Simulation summary

At the r²SCAN level, Pd5Si2 in C2/c (at 4 GPa) shows a lattice constant a of 12.79 Å, a lattice constant b of 5.842 Å, a lattice constant c of 5.446 Å, a density of 9.683 g/cm³, a mean distance to the nearest neighbour of 2.356 Å and a shortest distance from Si to its first shell of neighbours of 2.348 Å.
At the PET-MAD-S 1.6 (machine-learned potential) level, Ag4S6SiSn in Cm, #8 (applied [100]–[010] shear of +4.5%) shows an energy relative to the unstrained cell of 1.640 meV/atom and a shear stress of 0.543 GPa.
According to r²SCAN, Pd3Rh in Pmmm, #47 has a mean Fermi velocity of 3.689 10⁵ m/s and a spin polarisation near the Fermi level of -44.37 %.
According to PET-OMat-S (machine-learned potential), Cs2MgP2Pb in P-4m2, #115 has a shear modulus (Hill average) of 5.93 GPa, a Young's modulus (Hill average) of 15.98 GPa, an elastic constant C11 of 30.56 GPa, an elastic constant C12 of 27.94 GPa, an elastic constant C13 of 10.86 GPa and an elastic constant C33 of 16.62 GPa.
According to r²SCAN, Cu2S4Sr in I4_1/a, #88 has a reflectance at 589 nm of 49.54 %, a refractive index at 589 nm of 1.843, an extinction coefficient at 589 nm of 2.555, a refractive index at 193 nm of 2.140 and an extinction coefficient at 193 nm of 1.317.
At the optB88-vdW level, CaCuRuSi2 in I-4m2, #119 (ε_biax = -1% in the (001) plane) shows a theoretical band gap of 0.00 eV.
At the r2SCAN+rVV10 level, CoMoNi2Si4W in P1, #1 shows a theoretical band gap of 0.00 eV.
At the HSE06 level, NiSi in Pmmn (+3.6% shear strain between [100] and [001]) shows a theoretical band gap of 0.00 eV. In the lab, unstrained NiSi (Pnma) shows a band gap of 0 eV (a metal, no gap).
At the r²SCAN level, tin dioxide (SnO2) in P2_1/c, #14 shows a lowest optical phonon at the zone centre (negative if imaginary) of -135.1 cm⁻¹.
According to PET-OMat-S (machine-learned potential), Ba2BiTaO6 in R-3 (-1.6% uniaxial strain along [11-20]) (remark: doubtful: the cells may differ in a second way, such as a distortion that only some of them made, so their differences needn't come from the stated change) has an energy relative to the unstrained cell of -0.426 meV/atom and a uniaxial stress, positive in tension of -0.754 GPa.
According to r²SCAN, Ga2SeY2 in R-3m, #166 (ε_biax = -3% in the (0001) plane) has a lattice constant a of 3.987 Å, a lattice constant c of 23.40 Å, a density of 6.129 g/cm³, a mean distance to the nearest neighbour of 2.704 Å, a shortest distance from Ga to its first shell of neighbours of 2.387 Å and a longest distance from Ga to its first shell of neighbours of 2.387 Å.
According to SevenNet-0 (machine-learned potential), BaNiS2O8 in R-3 has a bulk modulus of 51 GPa.
According to PBEsol, B2 CoFe in Pm-3m, #221 (+4.5% biaxial (110) strain at constant perpendicular cell length) has a density of states within about 0.2 eV of the Fermi level of 0.783 states/eV per atom, a mean Fermi velocity of 3.669 10⁵ m/s, a spin polarisation near the Fermi level of -60.75 %, a largest spin moment on one atom of 2.810 μB, a magnetocrystalline anisotropy (positive for an easy axis) of -0.033 meV/atom and a magnetocrystalline anisotropy per volume (positive for an easy axis) of -0.443 MJ/m³. Measurements on unstrained Fe0.5Co0.5 (alloy) find a magnetic anisotropy constant of -0.0068 MJ/m³ (293 K, K1). Measurements on unstrained CoFe (Pm-3m) find an ordered moment of 2.8 μB (for Fe, ordered alloy, approximate, neutron diffraction and magnetization).
At the HSE06 level, La3MgN in Pmmm, #47 (ε_biax = -1% in the (010) plane) shows a theoretical band gap of 0.00 eV.
According to MS1, C2Hf3 in P4/mbm, #127 has a formation energy of -0.30 eV/atom.
At the HSE06 level, Nb3TiSi2Sn2 in P-3m1 (P-3m1 order with 20% unlike pairs) shows a theoretical band gap of 0.00 eV.
According to PET-OMat-S (machine-learned potential), Al5Mn2Sc in I4/mmm, #139 (ε_biax = +1.6% in the (001) plane) has a volume of 15.6 Å³/atom.
At the BEEF-vdW level, Co7Pt in P-6m2, #187 shows a net magnetic moment of 1.48 μB/atom.
At the MACE-MPA-0 (machine-learned potential) level, MgRh2Sn2Y in P-3m1, #164 (remark: without LO-TO splitting) shows a highest zone-center phonon frequency of 241 cm-1.
At the LDA level, Co2NbNi in P4/mmm, #123 shows a net magnetic moment of 0.13 μB/atom.
According to r²SCAN, Ba3Bi2Se7 in I4/mmm has a formation energy of -1.18 eV/atom.
According to LDA, In3AlN2As2 in Pm has a density of states within about 0.2 eV of the Fermi level of 0.076 states/eV per atom.
According to PBEsol, TiCuAgF8 in P3m1 (at 12 GPa) (remark: doubtful) has a net magnetic moment of 0.01 μB/atom.
At the r2SCAN+D3(BJ) level, Pt2Se6Ti in C2/m, #12 shows a mean distance from the Ti site to its 6 nearest neighbours of 2.565 Å.